{"formula": "ZrS₂", "sg": "Fm-3m", "xc": "WC", "atomic volume [Å^3/atom]": 19.8}
{"formula": "L12 Ni₃Sn", "expt.": "volume = 13.03 Å³/atom (diffraction)", "xc": "MACE-MPA-0 (machine-learned potential)", "atomic volume [Å^3/atom]": 12.9}
{"formula": "WTaS₄", "sg": "P2/m", "xc": "rev-vdW-DF2", "atomic volume [Å^3/atom]": 18.3}
{"formula": "FePdKF₅", "sg": "Imma", "xc": "PBE+U", "atomic volume [Å^3/atom]": 16.0}
{"formula": "high quartz (SiO₂)", "case": "+1% axial strain in the [0001] direction", "expt.": "unstrained SiO2 (P6222): volume = 13.23 Å³/atom (diffraction)", "xc": "DFT-PBE", "atomic volume [Å^3/atom]": 14.0}
{"formula": "PtNi", "sg": "P2", "case": "+1.6% axial strain in the [001] direction", "xc": "MACE-MPA-0 (machine-learned potential)", "atomic volume [Å^3/atom]": 13.6}
{"formula": "GaSb", "xc": "PET-MAD-S 1.6 (machine-learned potential)", "atomic volume [Å^3/atom]": 28.9}
{"formula": "GeHfO₄", "sg": "P2₁/m", "case": "+1.5% axial strain in the [100] direction", "expt.": "unstrained GeHfO4 (I41/a): volume = 10.34 Å³/atom (diffraction)", "xc": "DFT-PBEsol", "remark": "doubtful: the cell may not be fully relaxed", "atomic volume [Å^3/atom]": 17.7}